With DFT (r2SCAN), we obtain for ZrO₂(100) (space group Pca2₁, no. 29) (5.2 Å thick layer) a calculated band gap of 4.24 eV. Measurements on ZrO2 (phase not stated) find a band gap of 5.8 eV (gate oxide).
With HSE06@PBE, we obtain for a (0001)-oriented film of LiNbO₃ (thickness: approx. 9 Å) a calculated band gap of 5.99 eV.
With DFT (PBEsol), we obtain for LaAlGe(110) (space group I4₁md, no. 109) (7.7 Å thick layer) a calculated band gap of 0.00 eV. Experimentally, bulk LaAlGe (body-centred tetragonal, LaPtSi type, I41md) has a band gap of 0 eV (metallic, no gap).
With DFT (r2SCAN), we obtain for the (11-20) surface of Mg3SSeTe (space group P3m1) (4.3 Å film) a calculated band gap of 3.52 eV.
Calculations on Sc₂GaN₃(100) (space group Cmc2₁, no. 36) (5.4 Å thick layer) with hybrid DFT (HSE06) yield a calculated band gap of 1.89 eV.
Calculations on HfSnS₂Se₂ (space group Pm, no. 6) with hybrid DFT (HSE06) yield a calculated band gap of 0.25 eV.
Calculations on a 2D slab of Pt₃Te₂ (space group I4/mmm, no. 139) (3 ML) with rev-vdW-DF2 yield a calculated band gap of 0.00 eV.
With r2SCAN+rVV10, we obtain for the (11-20) surface of wurtzite HgTe (space group P63mc) (11.5 Å film) a calculated band gap of 0.86 eV. Measurements on bulk HgTe (zincblende, F-43m) find a band gap of 0.0 eV (298 K, zero-gap, direct).
With PBE+rVV10L, we obtain for wurtzite AlP (space group P63mc) a calculated band gap of 1.91 eV. When AlP (phase not stated) is measured, the band gap is 2.45 eV (approximate).
With DFT (r2SCAN), we obtain for L12 CuAu₃(111) (6.9 Å thick layer) a calculated band gap of 0.00 eV. As measured, bulk CuAu3 (ordered L1_2, Pm-3m) has a band gap of 0 eV (metallic, no gap).
Calculations on ordered Ga₀.₅Al₀.₅N(100) (space group Pmn2₁, no. 31) (6.3 Å thick layer) with HSE06@PBE yield a calculated band gap of 3.44 eV.
With HSE06@PBE, we obtain for Bi₃SbS₃Te₃ (space group Pm, no. 6) a calculated band gap of 0.47 eV.
With rSCAN, we obtain for In₂Si₂O₇(110) (space group C2/m, no. 12) (15.7 Å thick layer) a calculated band gap of 2.74 eV.
With HSE06@PBE, we obtain for a 2D slab of monoclinic GaTe (space group C2/m, no. 12) (2 ML) (remark: doubtful: the k-mesh, or the interpolation on it, may be too coarse) a calculated band gap of 1.46 eV. When GaTe (C2/m) is measured, the band gap is 1.67 eV (nanostructure, 4 layers, room-temperature photoluminescence peak).
With HSE06@PBE, we obtain for CdSn₂Cl₆ (space group P-31m, no. 162) a calculated band gap of 2.43 eV.
With DFT (PBEsol), we obtain for ordered Ta₀.₅Nb₀.₅As₀.₅P₀.₅ (space group Imm2, no. 44) a calculated band gap of 0.00 eV.
Calculations on ZrVNi₄(100) (space group C2/m, no. 12) (15.5 Å thick layer) with DFT-LDA yield a calculated band gap of 0.00 eV.
Calculations on ordered ReSi₀.₅Ge₀.₅ (space group P2₁, no. 4) with DFT (PBE) yield a calculated band gap of 0.00 eV.
Calculations on BeZnO₂(110) (space group I-42d, no. 122) (9.1 Å thick layer) with HSE06@PBE yield a calculated band gap of 4.44 eV.
Calculations on ordered Si₀.₅Ge₀.₂₅Sn₀.₂₅(11-20) (space group P3m1, no. 156) (film thickness: 6.2 Å, termination: H) with HSEsol yield a calculated band gap of 2.66 eV.
With hybrid DFT (HSE06), we obtain for ordered Sr₀.₅Ca₀.₅TiO₃(100) (space group I-42m, no. 121) (8.1 Å thick layer) a calculated band gap of 4.04 eV.
With HSE06@PBE, we obtain for the (100) surface of GeSi3 (space group C2/m) (12.7 Å film, hydrogen-capped) a calculated band gap of 1.44 eV.
With HSE06@PBE, we obtain for beta-GaAlO₃ a calculated band gap of 5.15 eV. As measured, GaAlO3 (alloy, R-3c) has a band gap of 6.45 eV (film, XPS energy-loss onset).
With HSE06@PBE, we obtain for a 2D slab of ordered Sn₀.₅Ge₀.₅Se (space group Pmc2₁, no. 26) (4 ML) (remark: doubtful: the step to a band edge, which was taken from another method's bands, may not hold here) a calculated band gap of 0.54 eV.